First-principles data

compound	symmetry	system	theory	remark	result	measured
RuBi4Br2	I4/m	+1% biaxial strain in the (110) plane	rev-vdW-DF2	doubtful: the cells may differ in a second way, such as a distortion that only some of them made, so their differences needn't come from the stated change	cell volume per atom 31.6 Å^3/atom	-
In4SnSe8	R3m	uniaxially strained by +1.5% along [1-100]	r2SCAN meta-GGA	-	elastic strain energy 0.652 meV per atom; uniaxial stress (+ tensile, − compressive) 0.513 GPa	-
W2TiVO8	Cmmm	-	r2SCAN meta-GGA	not the ground state	cell parameter a 6.587 Å; b 6.803 Å; cell length c 5.735 Å; ρ_calc 7.682 g/cm^3; mean nearest-neighbour (NN) spacing 1.951 Å	-
ordered W0.75Mo0.25Ge0.5Si1.5	Pm	-	DFT (PBEsol)	-	cell volume per atom 13.8 Å^3/atom	-
AuGaSe2	Ibam	-	HSE06+D3	-	cell volume per atom 23.5 Å^3/atom	-
LaFeIrGa2	I-4m2	-	vdW-DF-cx	-	D(E) averaged from about 0.2 eV below to about 0.2 eV above EF 0.916 states/eV per atom; spin polarisation of the electronic states near the Fermi level -33.07 %; largest on-site spin moment 2.332 Bohr magnetons	-
YbH4N2	I41/amd	-	HSE06 hybrid DFT	-	cell volume per atom 9.5 Å^3/atom	volume = 10.04 Å³/atom (293 K, diffraction)
TaMoRuNi5	Pmm2	-	DFT (PBEsol)	-	D(E) averaged from about 0.2 eV below to about 0.2 eV above EF 1.168 states/eV per atom	-
BaMnO2	P3121	-	r2SCAN meta-GGA	-	magnetization M 1.25 Bohr magnetons per atom	-
PtV2S6	C2/m	-	PBEsol+DMFT	-	maximum PM-phase persistent d-shell moment 0.076 Bohr magnetons; highest instantaneous on-site magnetic moment of the d electrons 1.750 Bohr magnetons; effective mass enhancement 1.064	-
La2Au3Al4Ge	P-4m2	-	PET-OMat-S (machine-learned potential)	-	lowest zone-centre optic mode frequency (negative when imaginary) 18.04 cm^-1	-
ordered PbZnS0.5Se1.5	R3m	-	DFT (PBEsol)	-	calculated minimum direct band gap 1.089 eV	-